The (110) face of half-Heusler TiPtGe in #216 (10.4 Å film) was studied in GGA-PBE, where its ionisation energy equals 4.07 eV. Within PBEsol+D3(BJ), the (11-20) face of MgCdSTe in #156 (8.6 Å film) is found to have an ionisation energy of 5.92 eV. body-centered cubic K was studied in GGA-PBE, where its D(E) averaged from about 0.2 eV below to about 0.2 eV above E_F equals 0.744 states/eV per atom and its average Fermi velocity equals 8.272 10⁵ m/s. Within GGA-PBE, the (101) face of NiIn2 in #140 (4.2 Å film) is found to have a workfunction of 4.09 eV. Mg4I7Br in #156 was studied in PET-OMAD-S+D3(BJ) (machine-learned potential), where its shear modulus (VRH average) equals 13.27 GPa, its modulus of elasticity (Hill average) equals 33.15 GPa, its highest phonon frequency at q = 0 for the cell used in the calculation equals 273.7 cm⁻¹, its energy of mixing ΔE_mix (reference states: MgBr2 and MgI2, both in space group P-3m1) equals 5.589 meV per atom and its polycrystalline Poisson's ratio ν (Hill average) equals 0.248. Within r2SCAN+D3(BJ), ZrTe5 in #63 is found to have a lattice parameter along the a axis of 4.016 angstrom, a unit-cell parameter b of 14.74 angstrom, a length of lattice vector c of 13.68 angstrom, a density of 5.981 g/cm3, an average nearest-neighbor distance ⟨d_NN⟩ of 2.885 angstrom and an average interlayer distance d of 7.373 angstrom. Measurements on it find a = 3.98, b = 14.5, c = 13.72 Å (orthorhombic Cmcm, earlier experimental structure determination, on the paper's own axes) and a density of 6.079 g/cm³ (298 K, pycnometry). A sheet of GaS in R3m (3 layers) was studied in HSE06@PBE, where its electron affinity χ equals 3.70 eV. Within MACE-MPA-0 (machine-learned potential), Hf6ZrSnO16 in Amm2 is found to have a ΔH_f of -3.40 eV/atom.